Task: estimate the PET-OMat-S (machine-learned potential) result for In5PAs4 [I-4m2] (+1.5% uniaxial strain along [110]).
Answer: volume per atom 29.2 Å³ per atom

Task: estimate the PBE result for K3NaCr2O8 [P-3m1] (at 3 GPa).
Answer: volume per atom 15.3 Å³ per atom
When K3NaCr2O8 (P-3m1) at ambient pressure is measured, the volume is 15.97 Å³/atom (diffraction).

Task: estimate the MACE-MPA-0 (machine-learned potential) result for InGaPSb [P3m1].
Answer: volume per atom 28.7 Å³ per atom

Q: What does PBE give for In2PBi [R3m]?
A: The volume per atom is 32.9 Å³ per atom.

Task: estimate the PBEsol result for Mn3Fe4Co [C2/m].
Answer: volume per atom 10.8 Å³ per atom

Q: What does PBEsol give for Hf4N3 [I4/mmm] (+0.5% biaxial strain in the (001) plane)?
A: The volume per atom is 13.1 Å³ per atom.

Q: What does MACE-MPA-0 (machine-learned potential) give for TiNbO4 [I-4m2] (at 2.5 GPa)?
A: The volume per atom is 12.3 Å³ per atom.

Q: What does r2SCAN give for high-temperature clinoenstatite (magnesium metasilicate) [C2/c] (+3% biaxial strain in the (001) plane)?
A: The volume per atom is 11.2 Å³ per atom.
As measured, unstrained MgSiO3 (Pbca) has a volume of 10.39 Å³/atom (diffraction).